Calculated properties

K2O2 (space group Immm)
functional: evGW0
computed bandgap energy: 5.49 eV

MgAlGe (space group Pnma)
functional: r2SCAN
computed bandgap energy: 0.00 eV

Tl2SBr6 (space group Fm-3m)
functional: G0W0 with spin-orbit coupling
computed bandgap energy: 2.28 eV

CdZnSe2 (space group R3m), start: r²SCAN
functional: GW (G0W0 from r2SCAN)
computed bandgap energy: 2.01 eV
measured: CdZnSe2 (alloy, F-43m): band gap 2.1 eV (experimental value quoted from Adachi's 2009 compilation)

Li5AuN2 (space group C2/m)
functional: HSE06
computed bandgap energy: 1.04 eV

LiAsCl6 (space group R-3)
functional: r2SCAN+rVV10
computed bandgap energy: 1.54 eV

NaHgAs (space group P4/nmm)
functional: HSE06
computed bandgap energy: 0.00 eV

BaCuSbSe3 (space group Ama2)
functional: r2SCAN
computed bandgap energy: 0.95 eV